Simulation summary

Within DFT-LDA, LiCdH2 (P4/mmm) (at 10 GPa) is found to have an average DOS within approximately ±0.2 eV of the Fermi level of 0.145 states/eV per atom and a mean carrier speed at the Fermi energy of 10.09 10⁵ m/s. Sc3GaAlN5 (I4mm) was studied in MACE-MPA-0+D3(BJ) (machine-learned potential), where its volume equals 10.5 Å^3/atom. Within DFT-LDA, WPt (Pmma) (-1% biaxial strain in the (100) plane) is found to have an average DOS within approximately ±0.2 eV of the Fermi level of 0.643 states/eV per atom, a mean carrier speed at the Fermi energy of 4.099 10⁵ m/s, a strain-induced change in total energy of 6.775 meV atom⁻¹ and a half-trace of the in-plane stress tensor (compression negative) of -7.457 GPa. K2AgNbS4 (Fddd) was studied in r²SCAN (remark: doubtful), where its electron effective mass equals 1.73 m₀. Within GGA-PBEsol, Fe2PtPd (P4/mmm) (spins alternating (001) planes) is found to have an average DOS within approximately ±0.4 eV of the Fermi level of 0.956 states/eV per atom, a maximum atom-resolved spin moment of 2.872 Bohr magnetons and a ΔE relative to the FM-initialized calculation of 29.43 meV per Fe atom. A 2D sheet of Sn2CrWTe6 (on the lattice of Ge2CrWTe6) was studied in GGA-PBE, where its average DOS within approximately ±0.2 eV of the Fermi level equals 0.695 states/eV per atom, its degree of spin polarisation around E_F equals -4.44 % and its maximum atom-resolved spin moment equals 2.700 Bohr magnetons. Within GGA-PBE, Sr2TiSnO6 (I4/m) (+3% uniaxial strain along [001]) is found to have an electron effective mass of 0.55 m₀. Within MACE-MPA-0 (machine-learned potential), AsPO5 (Cc) is found to have a volume of 15.3 Å^3/atom. In experiments on AsPO5 (P212121), the volume is 11.14 Å³/atom (diffraction). W3Fe20C6 (Fm-3m) was studied in GGA-PBE, where its formation energy per atom equals 0.03 eV/atom. Within GGA-PBEsol, Li2O (Fm-3m) (+0.8% biaxial strain in the (111) plane) is found to have a lowest ω_opt(Γ) (< 0 if imaginary) of 434.8 cm-1 and a mean high-frequency relative permittivity of 2.959. In experiments on unstrained Li2O (Fm-3m), the electronic permittivity is 2.68 (infrared reflectivity). Within vdW-DF-cx, CaAuAs (P6_3/mmc) (+2% biaxial strain in the (10-10) plane, other dimensions held) is found to have a lowest ω_opt(Γ) (< 0 if imaginary) of -32.25 cm-1. Within PET-MAD-S 1.6 (machine-learned potential), TaNbB2 (Amm2) (+1% uniaxial strain along [100]) is found to have a volume of 11.4 Å^3/atom. Within GGA-PBEsol, a 2D sheet of PbPSe3 is found to have a formation energy per atom of -0.27 eV/atom. Within SCAN, BiFe2AlO6 (R3) (-2.4% biaxial strain in the (0001) plane) is found to have a theoretical smallest valence-to-conduction band gap at the same k-point of 1.388 eV. Within GGA-PBE, cobaltic fluoride (CoF3) (R-3c) (remark: doubtful) is found to have a total magnetic moment per atom of 0.69 μB per atom. In2GaSb3 (I-4m2) was studied in GGA-PBEsol (remark: without LO-TO splitting), where its top zone-centre optical mode equals 200 cm-1. cubic boron monophosphide (+1.5% biaxial strain in the (001) plane) was studied in r2SCAN+D3(BJ)-ATM, where its volume equals 11.8 Å^3/atom. When unstrained BP (F-43m) is measured, the volume is 11.77 Å³/atom (diffraction). Within GGA-PBEsol, Ru9Pt (P-6m2) (-1% biaxial strain in the (10-10) plane) is found to have an average DOS within approximately ±0.2 eV of the Fermi level of 0.837 states/eV per atom, a strain-induced change in total energy of 5.883 meV atom⁻¹ and a half-trace of the in-plane stress tensor (compression negative) of -7.098 GPa. Within PET-OMat-S (machine-learned potential), K3NaAg8 (P3m1) is found to have a volume of 24.2 Å^3/atom. I2O5 (P21/c) (+3% biaxial strain in the (010) plane, other dimensions held) was studied in r²SCAN, where its electron effective mass equals 0.89 m₀. Within GGA-PBEsol, gold (Au) (Fm-3m) is found to have a compression modulus of 176 GPa. Experimentally, it has a bulk modulus of 165 GPa (typical value). Within PET-OMAD-S (machine-learned potential), a 2D sheet of ZnGeI6 (remark: without LO-TO splitting) is found to have a top zone-centre optical mode of 190 cm-1. Within HSE06@PBE, K2HgO2 (I4/mmm) (-3% biaxial strain in the (110) plane, other dimensions held) is found to have a theoretical E_gap of 3.46 eV. BiRuO3 (R3c) was studied in GGA-PBEsol, where its average DOS within approximately ±0.2 eV of the Fermi level equals 0.623 states/eV per atom. Within GGA-PBEsol, gallium monoarsenide (GaAs) (P6_3/mmc) (at 12 GPa) is found to have a theoretical E_gap of 0.00 eV. Measurements on GaAs (phase not stated) at ambient pressure find a band gap of 1.43 eV (near room temperature). CoCuSi2 (Pmc21) (+2% biaxial strain in the (001) plane, other dimensions held) was studied in GGA-PBEsol, where its ⟨d_NN⟩ equals 2.296 angstrom, its distance from silicon to the closest atom in its first coordination shell equals 2.259 angstrom and its distance from Si to its farthest first-shell neighbor equals 2.674 angstrom. NbZr3O8 (P-4m2) (-3% biaxial strain in the (001) plane) was studied in GGA-PBEsol, where its volume equals 10.4 Å^3/atom. Au3Ag4In5 (P3m1) was studied in r2SCAN+rVV10, where its average DOS within approximately ±0.4 eV of the Fermi level equals 0.324 states/eV per atom. Ti4Mo2CN (P-3m1) (at 8 GPa) was studied in r²SCAN, where its volume equals 12.8 Å^3/atom. TiMoAl4 (Amm2) was studied in GGA-PBE, where its average DOS within approximately ±0.2 eV of the Fermi level equals 0.659 states/eV per atom. Within GGA-PBE, Mg2TiSiO6 (R3) (+1.6% biaxial strain in the (10-10) plane, other dimensions held) is found to have an electron effective mass of 2.02 m₀. TaMoCN (P3m1) (+2.4% shear strain between [0001] and [1-100]) was studied in GGA-PBEsol, where its average DOS within approximately ±0.2 eV of the Fermi level equals 0.259 states/eV per atom, its mean carrier speed at the Fermi energy equals 3.645 10⁵ m/s, its strain-induced change in total energy equals 5.116 meV atom⁻¹ and its stress in shear equals 6.531 GPa.